1. Sn2Ge2SSe3 (I4/mmm), at 4 GPa: PBEsol calculated band gap 0.0 eV
2. Ta1 Zn7 (Fm3̄m), +3% uniaxial strain parallel to [111]: HSEsol N(E) within ~0.2 eV of E_F 0.184 states/eV per atom
3. Ni1 Rh2 Se6 (C2/m): PET-OMat-S (machine-learned potential) formation enthalpy -0.4 eV/atom
4. Ga3 Mn2 (P3̄m1): PBEsol formation enthalpy -0.1 eV/atom
5. C8 Cr1 Ta4 W1 Zr2 (P1̄), biaxial ε_∥ = +3%, (001) plane: vdW-DF-C09 magnetization M 0.1 μB/atom
6. Ag1 Mn2 S4 Sn1 (I4̄2m): r2SCAN calculated band gap 0.0 eV
7. Cd6 La1 Sc1 (P4/mmm), biaxial ε_∥ = +0.8%, (001) plane: r2SCAN mean atomic volume 23 A^3/atom
8. Al1 Fe2 Re1 (F4̄3m), constrained to the MnFe₂Al lattice: r2SCAN bulk modulus B_0 213 GPa
9. ordered W₀.₅Mo₀.₅Pt (P4/mmm): rMS-RPBEl calculated band gap 0.0 eV
10. Au1 In1 Mn1 (I4mm): PBEsol (remark: doubtful) magneto-crystalline anisotropy energy per atom (positive values indicate an easy axis) -0.309 meV atom⁻¹, K_MCA (> 0 for an easy axis) -2.862 MJ/m³
11. Au1 Ni2 Sn1 (F4̄3m): PET-OMat-S (machine-learned potential) (remark: without LO-TO splitting) maximum zone-center phonon frequency (no LO-TO splitting) 172 cm⁻¹
12. C₅H₈N₄O₄ (Cc): optB88-vdW mean atomic volume 9 A^3/atom; vs observed: volume = 9.37 Å³/atom (100 K, diffraction)